DFT results

Within PBEsol, fcc Ag is found to have a stiffness matrix element C44 of 53.23 GPa, a Hill-averaged Poisson ratio of 0.367, an isotropic aggregate VP of 3.930 km s⁻¹, a transverse wave speed cT in a polycrystalline solid of 1.802 km s⁻¹ and a ΘD (elastic) of 236.7 K. Experiment gives it a C44 of 46.12 GPa (single crystal, 293 K, adiabatic), a Poisson's ratio of 0.37 (fcc, 298 K), a longitudinal speed of sound of 3700 m/s (298 K, approximate typical value), a transverse speed of sound of 1.66 km/s (polycrystal) and a Debye temperature of 226 K (fcc, calorimetric, low-temperature limit). Within MACE-MPA-0+D3(BJ) (machine-learned potential), CaMg2As2 (P-3m1) is found to have a stiffness matrix element C44 of 42.56 GPa, a Hill-averaged Poisson ratio of 0.234, an isotropic aggregate VP of 5.591 km s⁻¹, a transverse wave speed cT in a polycrystalline solid of 3.292 km s⁻¹ and a ΘD (elastic) of 383.6 K. Hg₂Cd₅S₆Te (#160) was studied in PET-OMat-S (machine-learned potential), where its stiffness matrix element C44 equals 14.12 GPa, its Hill-averaged Poisson ratio equals 0.350, its isotropic aggregate VP equals 3.542 km s⁻¹, its transverse wave speed cT in a polycrystalline solid equals 1.703 km s⁻¹ and its ΘD (elastic) equals 188.4 K. ordered Ta₀.₅Nb₀.₅N (#187) was studied in PET-OMat-S (machine-learned potential), where its stiffness matrix element C44 equals 194.0 GPa, its Hill-averaged Poisson ratio equals 0.231, its isotropic aggregate VP equals 7.396 km s⁻¹, its transverse wave speed cT in a polycrystalline solid equals 4.376 km s⁻¹ and its ΘD (elastic) equals 648.4 K. Zn₂PCl (#156) was studied in PBEsol+D3(BJ), where its stiffness matrix element C44 equals 13.67 GPa and its Hill-averaged Poisson ratio equals 0.357. AgCuAl₃ (#156) was studied in PET-OMat-S (machine-learned potential), where its stiffness matrix element C44 equals 21.38 GPa. Within PBE, beta′-AgZn (#221) is found to have a stiffness matrix element C44 of 54.69 GPa and a Hill-averaged Poisson ratio of 0.388. In the lab, it shows a C44 of 54.8 GPa (ultrasonic pulse-echo data of Matsuo 1980). fcc Au was studied in r²SCAN, where its stiffness matrix element C44 equals 27.02 GPa, its Hill-averaged Poisson ratio equals 0.441, its isotropic aggregate VP equals 3.115 km s⁻¹, its transverse wave speed cT in a polycrystalline solid equals 1.013 km s⁻¹ and its ΘD (elastic) equals 132.0 K. As measured, it has a C44 of 42 GPa (fcc, 298 K), a Poisson's ratio of 0.42 (fcc), a longitudinal speed of sound of 3.24 km/s (polycrystal, 295 K), a transverse speed of sound of 1200 m/s (293 K, hard-drawn) and a Debye temperature of 165 K (fcc, 0 K, calorimetric). Within PBE, Al (Fm-3m) is found to have a stiffness matrix element C44 of 36.05 GPa, a Hill-averaged Poisson ratio of 0.319, an isotropic aggregate VP of 6.687 km s⁻¹, a transverse wave speed cT in a polycrystalline solid of 3.450 km s⁻¹ and a ΘD (elastic) of 452.0 K. Experimentally, Al (Fm-3m) has a C44 of 28.5 GPa (cubic, single crystal, 298 K), a Poisson's ratio of 0.33 (cast), a longitudinal speed of sound of 6.42 km/s (approximate), a transverse speed of sound of 3.04 km/s (polycrystal, 295 K) and a Debye temperature of 428 K (compiled low-temperature limit). Within SevenNet-0 (machine-learned potential), MnRuSn4 (I422) is found to have a stiffness matrix element C44 of 7.42 GPa, a Hill-averaged Poisson ratio of 0.411, an isotropic aggregate VP of 3.244 km s⁻¹, a transverse wave speed cT in a polycrystalline solid of 1.260 km s⁻¹ and a ΘD (elastic) of 155.5 K. Fe4CoPd2Ni (R3m) was studied in EAM (force field), where its stiffness matrix element C44 equals 44.32 GPa. fcc Ir was studied in PBEsol, where its stiffness matrix element C44 equals 285.5 GPa, its Hill-averaged Poisson ratio equals 0.243, its isotropic aggregate VP equals 5.616 km s⁻¹, its transverse wave speed cT in a polycrystalline solid equals 3.273 km s⁻¹ and its ΘD (elastic) equals 447.6 K. As measured, it has a C44 of 256 GPa (fcc, 298 K), a Poisson's ratio of 0.26, a longitudinal speed of sound of 5.38 km/s (298 K), a transverse speed of sound of 3050 m/s, or 3.05 km/s (fcc) and a Debye temperature of 420 K (calorimetric, limit T to 0 K). Within LDA, Na₂CdPb (#216) is found to have a stiffness matrix element C44 of 25.51 GPa, a Hill-averaged Poisson ratio of 0.305, an isotropic aggregate VP of 2.846 km s⁻¹, a transverse wave speed cT in a polycrystalline solid of 1.507 km s⁻¹ and a ΘD (elastic) of 176.8 K. Within PBEsol, In4P2AsSb (P-4m2) is found to have a stiffness matrix element C44 of 33.99 GPa, a Hill-averaged Poisson ratio of 0.300, a Vickers hardness (empirical model) of 3.925 GPa, an isotropic aggregate VP of 4.154 km s⁻¹, a transverse wave speed cT in a polycrystalline solid of 2.221 km s⁻¹ and a ΘD (elastic) of 242.4 K. Within PET-OMat-S (machine-learned potential), Ti3Mo3Al2C4 (P3m1) is found to have a stiffness matrix element C44 of 130.7 GPa, a Hill-averaged Poisson ratio of 0.235, an isotropic aggregate VP of 7.511 km s⁻¹, a transverse wave speed cT in a polycrystalline solid of 4.418 km s⁻¹ and a ΘD (elastic) of 627.9 K. Hf₂MoSi₆ (#139) was studied in MACE-MPA-0 (machine-learned potential), where its stiffness matrix element C44 equals 100.7 GPa, its Hill-averaged Poisson ratio equals 0.256, its isotropic aggregate VP equals 5.949 km s⁻¹, its transverse wave speed cT in a polycrystalline solid equals 3.408 km s⁻¹ and its ΘD (elastic) equals 458.0 K. Within PET-OMat-S (machine-learned potential), GaBNP (P3m1) is found to have a stiffness matrix element C44 of 84.01 GPa, a Hill-averaged Poisson ratio of 0.196, a Vickers hardness (empirical model) of 17.10 GPa, an isotropic aggregate VP of 8.324 km s⁻¹, a transverse wave speed cT in a polycrystalline solid of 5.119 km s⁻¹ and a ΘD (elastic) of 733.4 K. Within MACE-MPA-0 (machine-learned potential), VMoP₂ (#187) is found to have a stiffness matrix element C44 of 110.2 GPa. NaLiBa₂Bi₂ (#189) was studied in PET-OMat-S (machine-learned potential), where its stiffness matrix element C44 equals 20.12 GPa. InAl3O6 (R3) was studied in MACE-MPA-0+D3(BJ) (machine-learned potential), where its stiffness matrix element C44 equals 106.2 GPa, its Hill-averaged Poisson ratio equals 0.271, its isotropic aggregate VP equals 8.470 km s⁻¹, its transverse wave speed cT in a polycrystalline solid equals 4.750 km s⁻¹ and its ΘD (elastic) equals 742.5 K. ordered IrGe₀.₁₂₅Si₀.₈₇₅ (#146) was studied in MACE-MPA-0 (machine-learned potential), where its stiffness matrix element C44 equals 98.52 GPa, its Hill-averaged Poisson ratio equals 0.331, its isotropic aggregate VP equals 5.452 km s⁻¹, its transverse wave speed cT in a polycrystalline solid equals 2.738 km s⁻¹ and its ΘD (elastic) equals 385.1 K. Within PET-OMAD-S (machine-learned potential), Li₂TiMoO₆ (#146) is found to have a stiffness matrix element C44 of 41.09 GPa, a Hill-averaged Poisson ratio of 0.282, an isotropic aggregate VP of 6.552 km s⁻¹, a transverse wave speed cT in a polycrystalline solid of 3.611 km s⁻¹ and a ΘD (elastic) of 557.1 K. Na6InAuS4 (R-3) was studied in PET-OMat-S (machine-learned potential), where its stiffness matrix element C44 equals 6.20 GPa. NbZr₂Al₃N₆ (#156) was studied in MACE-MPA-0 (machine-learned potential), where its stiffness matrix element C44 equals 122.1 GPa. LaScAl₂O₆ (#164) was studied in MACE-MPA-0 (machine-learned potential), where its stiffness matrix element C44 equals 121.3 GPa. Within SevenNet-l3i5+D3(BJ) (machine-learned potential), KNaHI (#99) is found to have a stiffness matrix element C44 of 1.50 GPa and a Hill-averaged Poisson ratio of 0.327. Within PET-OMAD-S (machine-learned potential), GaInN2 (P4/nmm) is found to have a stiffness matrix element C44 of 74.45 GPa, a Hill-averaged Poisson ratio of 0.291, an isotropic aggregate VP of 6.102 km s⁻¹, a transverse wave speed cT in a polycrystalline solid of 3.310 km s⁻¹ and a ΘD (elastic) of 492.2 K. Ni₇Sn₄ (#187) was studied in PET-OMat-S (machine-learned potential), where its stiffness matrix element C44 equals 32.23 GPa. C₃Si (#115) was studied in SevenNet-0 (machine-learned potential) (remark: doubtful: it relaxed to a cell whose proportions differ from the given one's by over 8%), where its stiffness matrix element C44 equals 250.9 GPa, its Hill-averaged Poisson ratio equals 0.210, its Vickers hardness (empirical model) equals 32.03 GPa, its isotropic aggregate VP equals 13.08 km s⁻¹, its transverse wave speed cT in a polycrystalline solid equals 7.920 km s⁻¹ and its ΘD (elastic) equals 1310 K. Within Stillinger-Weber (force field), ordered Hg₀.₅Zn₀.₅S (#186) is found to have a stiffness matrix element C44 of 23.22 GPa, a Hill-averaged Poisson ratio of 0.353, an isotropic aggregate VP of 4.500 km s⁻¹, a transverse wave speed cT in a polycrystalline solid of 2.144 km s⁻¹ and a ΘD (elastic) of 255.0 K. Ca₂CoO₂Cl₂ (#139) was studied in MACE-MPA-0 (machine-learned potential), where its stiffness matrix element C44 equals 25.27 GPa, its Hill-averaged Poisson ratio equals 0.277, its isotropic aggregate VP equals 5.224 km s⁻¹, its transverse wave speed cT in a polycrystalline solid equals 2.903 km s⁻¹ and its ΘD (elastic) equals 376.8 K. Na₂Sr₂CS (#174) was studied in SevenNet-l3i5+D3(BJ) (machine-learned potential), where its stiffness matrix element C44 equals 28.83 GPa.